| Crystal | Space group | System | Method | Result | measured |
|---|---|---|---|---|---|
| PbZrSe3 | Pm-3m | - | r2SCANh+SOC | theoretical direct band gap 0.675 eV; median energy of optical transitions 2.382 eV | - |
| Ti3ZrO8 | P-42m | - | evGW@r2SCAN | theoretical direct band gap 4.893 eV | - |
| KO$_2$I | #15 | - | AM05 | theoretical direct band gap 1.195 eV | - |
| rocksalt zinc(II) oxide | - | under uniaxial strain of -1.5% in the [111] direction | HSE06 | theoretical direct band gap 3.876 eV; strain energy 1.724 meV/atom; applied uniaxial stress (σ > 0 for tension) -3.774 GPa | unstrained ZnO (wurtzite, P63mc): band gap 3.37 eV (bulk) |
| ScBiSe3 | P-1 | - | HSE06 | theoretical direct band gap 2.112 eV | - |
| C6H9FO4 | P212121 | - | evGW@r2SCAN | theoretical direct band gap 8.999 eV | - |
| β-krypton difluoride | - | P = 8 GPa | rVV10 | theoretical direct band gap 2.375 eV | - |
| BaSc2HfO6 | P4/mmm | on the lattice of BaAl2HfO6 | r2SCAN0 | theoretical direct band gap 3.861 eV | - |
| double perovskite Sr$_2$YSbO$_6$ | - | P = 8 GPa | mBEEF | theoretical direct band gap 5.184 eV | - |
| Ag2HgSnSe2Te2 | C2 | - | HSE06 | theoretical direct band gap 0.386 eV | - |
| α-cadmium diphosphide | - | -1% (100) biaxial strain | HSE06 | theoretical direct band gap 2.553 eV; hole effective mass (harmonic mean over directions) 0.536 m₀; strain energy 1.685 meV/atom; direction-averaged in-plane stress σ$_{ip}$ (positive for tension) -1.012 GPa | unstrained CdP2 (P43212): band gap 2.02 eV (single crystal, 293 K) |
| Sr3MoO6 | C2/m | - | evGW@r2SCAN | theoretical direct band gap 4.790 eV; median energy of optical transitions 10.05 eV | - |
| C$_6$H$_{14}$O$_5$ | #5 | P = 3 GPa | r2SCAN | theoretical direct band gap 6.793 eV | - |
| ordered Mg$_{0.6}$Cd$_{0.2}$Hg$_{0.2}$Se$_{0.2}$Te$_{0.8}$ | #8 | - | GW (G₀W₀@r2SCAN) | theoretical direct band gap 2.299 eV | - |
| C$_{28}$H$_{16}$N$_2$ | #15 | P = 6 GPa | DD-RSH-CAM | theoretical direct band gap 2.784 eV | - |
| Zn4S3Se | Amm2 | - | HSE06 | theoretical direct band gap 1.037 eV | - |
| fluorite-type silicon dioxide | - | - | GW (G₀W₀@PBEsol) | theoretical direct band gap 3.593 eV | SiO2 (P42/mnm): optical gap 8.75 eV (single crystal, 290 K, optical absorption threshold) |
| LiScSe$_2$ | #156 | - | HSEsol | theoretical direct band gap 3.069 eV; hole effective mass (harmonic mean over directions) 0.379 m₀ | - |
| C$_{24}$H$_{28}$N$_2$O$_4$ | #15 | P = 2 GPa | rVV10 | theoretical direct band gap 1.450 eV | - |
| LiSr$_4$TaNb$_2$O$_{12}$ | #139 | - | MN15 | theoretical direct band gap 6.067 eV | - |
| AgBiS2 | R3m | - | HSE06 | theoretical direct band gap 2.625 eV | - |
| C$_{18}$H$_{14}$O$_2$S$_2$ | #2 | - | HSE06+D3(BJ) | theoretical direct band gap 1.630 eV | - |
| Ge$_2$Te$_5$ | #12 | [100]–[010] shear strain: +3.6% | HSE06 | theoretical direct band gap 0.745 eV; strain energy 1.388 meV/atom; shear stress component 0.467 GPa | - |
| Cs$_2$SeS$_2$ | #36 | under uniaxial strain of -1% in the [001] direction | rSCAN | theoretical direct band gap 1.465 eV | - |